Calculated properties

formula	symmetry	functional	result	experiment
LuBiSe<sub>3</sub>	Pnma	r2SCAN+rVV10	E<sub>f</sub> -1.18 eV per atom	-
Th2Zn17-type Sm<sub>2</sub>Zn<sub>17</sub>	-	r2SCAN meta-GGA	V/N 15.7 Å^3/atom	volume 16.31 Å³/atom (diffraction)
Ta<sub>5</sub>NiAl<sub>2</sub>	I4/mcm	r2SCAN meta-GGA	magnetic moment 0.00 μB per atom	-
Ag<sub>2</sub>MgTe<sub>2</sub>	P-3m1	HISS	band gap calculated with HISS 1.62 eV; offset of the lowest direct gap above the band gap calculated with HISS 0.17 eV	-
PuNi<sub>2</sub>Ge<sub>2</sub>	I4/mmm	r2SCAN meta-GGA	calculated VBM–CBM gap 0.00 eV	-
Rb<sub>4</sub>(O<sub>2</sub>)Br<sub>2</sub>	I4/mmm	derived from G₀W₀@HSE06	E<sub>g</sub>(G0W0) − E<sub>g</sub>(HSE06) 1.62 eV	-
LaSbOSe<sub>2</sub>	P2/c	r2SCAN meta-GGA	ρ 5.68 g/cm3; formation energy ΔE<sub>cp</sub> relative to the most competing phases -32 meV atom⁻¹; cohesive energy 4.75 eV per atom	-
NaB<sub>2</sub>	P6/mmm	DFT (PBE)	E<sub>f</sub> 0.31 eV per atom	-
Ti<sub>5</sub>S<sub>8</sub>	P-3m1	r2SCAN meta-GGA	calculated VBM–CBM gap 0.00 eV	-
Li<sub>4</sub>TeO<sub>4</sub>	Cm	r2SCAN meta-GGA	ρ 3.08 g/cm3; cohesive energy 3.88 eV per atom	-
Bi2HgF8	C2/m	r2SCAN meta-GGA	V/N 13.8 Å^3/atom	-
Cs<sub>3</sub>OI	P6<sub>3</sub>/mmc	r2SCAN+rVV10	G-modulus 7 GPa; Young's modulus E 18 GPa	-
LaRh<sub>3</sub>	R-3m	r2SCAN meta-GGA	E<sub>f</sub> -0.55 eV per atom	-
LuPt<sub>2</sub>Al<sub>2</sub>	P4/nmm	r2SCAN meta-GGA	magnetic moment 0.00 μB per atom	-
CaBeAs<sub>2</sub>	Imm2	r2SCAN meta-GGA	ρ 4.31 g/cm3; formation energy ΔE<sub>cp</sub> relative to the most competing phases 19 meV atom⁻¹; cohesive energy 3.69 eV per atom	-
lead hydroxide	Fdd2	r2SCAN meta-GGA	V/N 13.1 Å^3/atom	-
FeMo<sub>2</sub>O<sub>7</sub>	C2/c	r2SCAN+U	E<sub>f</sub> -1.84 eV per atom	-
GeNb<sub>2</sub>O<sub>7</sub>	P2/c	r2SCAN meta-GGA	V/N 12.5 Å^3/atom	-
YCo<sub>3</sub>Zn<sub>2</sub>	P6/mmm	r2SCAN meta-GGA	largest local moment 1.68 μ_B; magnetization 0.54 T; Fermi-level spin polarization magnitude 3 %; magnetic energy difference ΔE = E<sub>other</sub> − E<sub>FM</sub> (lowest-energy other order) 38 meV per magnetic atom	-
Ca2EuSbO6	R3	DFT (PBEsol)	ΔE(f → empty bands) in the Hubbard-I limit 7.7 eV	-
Mg<sub>3</sub>Zr	Pm-3m	r2SCAN meta-GGA	V/N 22.1 Å^3/atom	-
Ca<sub>2</sub>Pd<sub>4</sub>GeSb	Pmn2<sub>1</sub>	DFT (PBEsol)	ρ 7.54 g/cm3; DOS at E<sub>F</sub> 0.32 per eV per atom	-
BC<sub>2</sub>N	R3m	r2SCAN meta-GGA	ρ 3.48 g/cm3; cohesive energy 6.96 eV per atom	-
Hf<sub>2</sub>Nb<sub>2</sub>BC<sub>3</sub>	P4/mmm	r2SCAN meta-GGA	ρ 10.14 g/cm3; formation energy ΔE<sub>cp</sub> relative to the most competing phases 74 meV atom⁻¹; cohesive energy 7.68 eV per atom; DOS at E<sub>F</sub> 0.23 per eV per atom	-
thallium tetracyanoborate	I4<sub>1</sub>/a	r2SCAN+rVV10	V/N 16.9 Å^3/atom	-
TiV<sub>2</sub>B<sub>2</sub>C	Cmmm	DFT (PBE)	V/N 9.6 Å^3/atom	-
Nd(OH)<sub>3</sub>·2H<sub>2</sub>O	Pnma	a learned potential, harmonic, on a structure that the potential relaxed and DFT didn't	lowest zone-center optical phonon frequency (MLIP, imaginary shown as negative) 7 cm⁻¹; MLIP highest zone-center phonon frequency without the non-analytical correction 3812 cm⁻¹; lowest phonon frequency at cell-doubling wavevectors from a machine-learning potential (negative if imaginary) 5 cm⁻¹; most negative phonon frequency (MLIP, 0 if no imaginary modes) 0 cm⁻¹; phonon ω<sub>max</sub> (MLIP) 3812 cm⁻¹; average phonon frequency from a machine-learning interatomic potential 1054 cm⁻¹	-
AgInSnSe<sub>4</sub>	Imma	r2SCAN+rVV10	V/N 25.7 Å^3/atom	-
CeF₇K₃	Pmn2₁	r2SCAN+U	ρ 3.34 g/cm3; formation energy ΔE<sub>cp</sub> relative to the most competing phases -1 meV atom⁻¹	-
YCuPb	P6<sub>3</sub>mc	DFT (PBE)	E<sub>f</sub> -0.41 eV per atom	-
KRuO4	I41/a	DFT (PBE)	V/N 18.1 Å^3/atom	volume 17.03 Å³/atom (diffraction)
CsLiPtS<sub>2</sub>	Fmmm	r2SCAN+rVV10	magnetic moment 0.00 μB per atom	-